Cd2GeS4 (I-4) | hybrid DFT (HSE06) | theoretical smallest valence-to-conduction band separation at the same k-point 2.80 eV | theoretical band gap including spin-orbit coupling 2.78 eV
Th2C (R-3m) | r²SCAN+rVV10 | largest local moment 0.04 μB | saturation magnetisation μ_0M_s 0.02 T | modulus of the electron spin polarization P(E_F) 9 %
BaHfS3 (Pnma) | r²SCAN+rVV10 | formation enthalpy -2.2 eV/atom
W3Cr5 (Amm2), (211) surface, no spin | DFT (PBEsol) | surface energy per unit area 3.7 J m-2
(201)-oriented BaBiO4B surface (Pnma) | r²SCAN+rVV10 | surface energy per unit area 0.6 J m-2
FeLiGe2O6 (C2/c) | r²SCAN+U | ρ 4.63 g/cm^3 | energy relative to competing phases 13 meV atom⁻¹
(001)-oriented Sn3In3Ca2 surface (Pmmm) | DFT (r2SCAN) | surface energy per unit area 0.6 J m-2
AlSr3As3 (Cmce), point defect C_{As} | derived from HSE06, and from the study of a defect (r²SCAN+rVV10, against HSE06's band edges) | formation energy of the ionized C dopant with the Fermi level at the valence band maximum 2.59 eV
spinel Cu2GeO4 (I41/amd) | r²SCAN+U | largest local moment 0.71 μB | saturation magnetisation μ_0M_s 0.00 T | magnetic energy difference ΔE = E_other − E_FM (lowest-energy other order) -13 meV per magnetic atom [experiment: ordered moment 0.89 μB (for Cu, roughly, at 2 K, by neutron diffraction, on a powder)]
Nb2Ta3Ti (Cmmm) | DFT (PBEsol) | total magnetic moment per atom 0.0 μB/atom
HfZr4N4 (I4/m) | DFT (r2SCAN) | volume 13 A^3/atom
CoCd7Hg24Se32 (Cm) | r²SCAN+rVV10 | volume 29 A^3/atom
CrSe7F48 (R-3) | HSE06+D3 | total magnetic moment per atom 0.0 μB/atom
ThCuTlSe3 (Cmcm) | DFT (r2SCAN) | total magnetic moment per atom 0.0 μB/atom
(100)-oriented Al6Sr4O12S surface (I-43m) | DFT (r2SCAN) (remark: perhaps lowered by a distortion) | surface energy per unit area 1.6 J m-2
Al3Mg9Sr (C2/m) | DFT (r2SCAN) | formation enthalpy -0.1 eV/atom
NiGa15Si16O48 (P31m) | hybrid DFT (HSE06) | theoretical E_g 2.0 eV
Pb3Na2S4 (R-3m) | optB86b-vdW | formation enthalpy -0.8 eV/atom
SnCa7Si8Te8O48 (P312) | r²SCANh | ρ 4.69 g/cm^3 | energy relative to competing phases 54 meV atom⁻¹
Sr2SnO4 (P42/ncm), (001) surface | DFT (r2SCAN) | E_ad of CO on a metal(loid) cation -0.29 eV
Ru15LiB24 (P3m1) | DFT (r2SCAN) | total magnetic moment per atom 0.0 μB/atom
(121)-oriented CoY4Se3 surface (P2/c) | DFT (r2SCAN) | adsorption energy of intact H2O (r²SCAN) -0.94 eV
Ga7ScLa24O48 (Cm) | r²SCANh | volume 16 A^3/atom
Sr6CaZrB6O18 (R-3) | DFT (r2SCAN) | formation enthalpy -3.1 eV/atom
MgZnS2 (Pna21) | the study of doping limits (r²SCAN, against HSE06's band edges) | lowest Fermi level attainable by p-type doping, referenced to the VBM 0.12 eV | n-type doping limit below the CBM 0.27 eV | min(n-type doping limit below CBM, p-type doping limit above VBM) 0.12 eV
D022-Ga3Ti | DFT (PBEsol) | total magnetic moment per atom 0.0 μB/atom
orthorhombic TiGdO3 | r²SCAN+rVV10 | shear modulus 82 GPa | Young modulus 217 GPa
YV6Sn6 (P6/mmm) | DFT (r2SCAN) | shear modulus 88 GPa | Young modulus 216 GPa
stannite Ag2CdGeSe4 (I-42m) | hybrid DFT (HSE06) | formation enthalpy -0.4 eV/atom
Mg8Sn8Sb15As (C2) | HSEsol | theoretical E_g 1.0 eV
Fe5GaAl4 (P4/mmm) | DFT (r2SCAN) | volume 13 A^3/atom
Zr2Ba3O7 (I4/mmm) | r²SCAN+rVV10 | ρ 6.13 g/cm^3 | energy relative to competing phases -1 meV atom⁻¹ | cohesive energy (E_coh) 6.74 eV/atom